Computed values

## (001) ordered Zr0.2Ti0.8N surface (I4/m), 8.6 Å slab
PW91 results
electronic density of states near the Fermi level (within about 0.2 eV): 0.458 states/eV per atom

## zincblende zinc(II) sulfide
HSE06@PBE results
computed direct band gap: 3.313 eV
expt.: band gap = 3.6 eV (sphalerite, at Γ)

## CdZnCl4 (C2/m), sheet, 1 layer
optB88-vdW results
electron affinity χ: 4.1 eV

## ordered Zr0.5Ti0.5S1.5Se0.5 (P3m1), Cl_S defect (site 2 of 3), on 1 of 12 sublattice sites
r2SCAN results
remark: doubtful: it includes the strain energy of another functional's geometry
substitutional energy: -0.4 eV

## V2TiWO8 (Pm)
PET-OMat-S (machine-learned potential) results
compression modulus: 193 GPa

## double perovskite barium magnesium tungstate, Sb_Mg defect, on 1 of 4 sublattice sites
PBEsol results
substitutional energy: 6.4 eV

## BaPbF6 (barium hexafluoroplumbate(IV)) (R-3m), F_i (q = 0) defect, +1.6% biaxial strain in the (0001) plane, 24-atom supercell
PBEsol results
largest atomic shift in the host crystal: 0.635 Å

## Al4ScYN6 (Cm), C_N defect (next to 2 Al), C doping level: 5.56%
PBEsol0 results
computed HOMO-LUMO gap: 2.385 eV
cell spin magnetic moment: 1 μB
largest local spin magnetic moment μ_spin: 0.342 μB

## MnCdSe2 (Cm), H_i (q = 0) defect, supercell of 32 atoms
WC results
cell spin magnetic moment: 1 μB
largest local spin magnetic moment μ_spin: 4.566 μB

## Ge7Si3 (R3m), neutral Ge vacancy (site 3 of 7), 30-atom cell, Ge-rich
PBEsol results
remark: doubtful
formation energy E_f: 2.3 eV

## MoPAs (Cmc21), (010) surface, 11.6 Å film
PBE results
surface energy: 1.0 J/m^2

## (100) PbMgO2 surface (P4/nmm), 9.6 Å slab
HSE06+D3(BJ) results
computed E_gap: 2.3 eV

## Sn4GeSi4C3 (Cm)
PBE results
density ρ: 4.946 g cm⁻³
⟨d_NN⟩: 2.075 Å
a-axis lattice constant: 14.24 Å
b-axis length: 3.734 Å
lattice constant c: 9.211 Å
lattice angle β of the conventional cell: 107.5 deg

## HfS2 (hafnium disulphide), two-dimensional structure
revPBE results
electron affinity χ: 5.0 eV

## defect pyrochlore silver metaantimonate, P_Sb defect, on 1 of 8 sublattice sites
r2SCAN results
computed largest E_g near the Fermi energy: 0.693 eV
computed HOMO-LUMO gap: 0.693 eV
expt.: undoped AgSbO3 (Fd-3m): band gap = 2.3 eV (powder, spectroscopic ellipsometry)

## GeSb2S2Te2 (R3m), V_Sb (q = 0) defect (next to 6 Te), supercell of 28 atoms
HSEsol results
remark: doubtful: the moment doesn't fit the electron count, so bands are partly filled on this k-mesh
computed largest E_g near the Fermi energy: 0.492 eV
computed HOMO-LUMO gap: 0.000 eV
cell spin magnetic moment: 1.25 μB
largest local spin magnetic moment μ_spin: 0.285 μB